DFT results

Boltzmann equation in r2SCAN+rVV10 gives CuGaMg2Se4 [No. 121] a proportion of κL due to wave-like phonon tunnelling at 300 K (Boltzmann equation, r2SCAN) of 1.86 %, a κL anisotropy (max/min) at 300 K from the r²SCAN phonon BTE of 1.12, a minimum over directions of the lattice thermal conductivity κl at 300 K from r2SCAN Boltzmann transport of 5.58 W/mK, a mean phonon Γ/ω at 300 K (r2SCAN BTE) of 1.39 %, a r2SCAN BTE lattice thermal conductivity at 300 K, averaged over x, y and z of 6.01 W/mK and an average lattice thermal conductivity at 300 K for a grain size of 20 nm (r2SCAN+rVV10) of 1.75 W/mK. G0W0 with the Bethe-Salpeter equation (from r2SCAN) predicts that cristobalite-type boron arsenate has a lowest direct exciton energy (G0W0+BSE) of 7.26 eV and a theoretical excitonic binding energy entering the optical bandgap of 1.45 eV. HSE06 hybrid DFT gives ordered Mg0.5Hg0.5SiP2 [No. 82] a theoretical minimum direct band gap of 2.21 eV. r2SCAN meta-GGA predicts that Pd2SrZn9 [No. 141] has a volume of 16 Å3/atom. r2SCAN meta-GGA gives the (010) facet of Cd2P2O7 (cadmium pyrophosphate) [No. 2] a surface formation energy of 0.6 J/m². r2SCAN meta-GGA gives AgCsO8Se2 [No. 12] a B0 of 23 GPa. HSE06 hybrid DFT gives YZnAsO [P4/nmm] a theoretical minimum direct band gap of 1.81 eV and a theoretical E_gap with SO coupling of 1.71 eV. Measurements on it find a band gap of 1.9 eV (optical). HSE06 hybrid DFT gives AsCuGa2Te2 [No. 119] a theoretical minimum direct band gap of 0.94 eV and a theoretical E_gap with SO coupling of 0.75 eV. HSE06+D3 predicts that As2CdK4 [No. 166] has a volume of 36 Å3/atom. When it is measured, the volume is 38.42 Å³/atom (diffraction). r2SCAN+U predicts that CuNiMnO4 [Imma] (remark: without scattering by spins) has a r2SCAN+U phonon thermal conductivity in the a direction at 300 K from Boltzmann transport theory of 4.11 W/mK, a lattice thermal conductivity along the b axis at 300 K (BTE, r2SCAN+U) of 9.11 W/mK, a c-axis lattice thermal conductivity at 300 K from the Boltzmann transport equation with r2SCAN+U of 5.82 W/mK, a phonon thermal conductivity κph in the direction where it is highest, from the Boltzmann equation with r2SCAN+U at 300 K of 9.11 W/mK and an average κL at 300 K without isotope scattering (r2SCAN+U, phonon BTE) of 6.38 W/mK. HSE06 hybrid DFT gives ordered In0.75Al0.25P [No. 215] a magnetic moment per atom of 0.0 μB per atom. linear response in r2SCAN predicts that alpha-Ta2C [P-3m1] has an electron-phonon coupling strength of 0.19.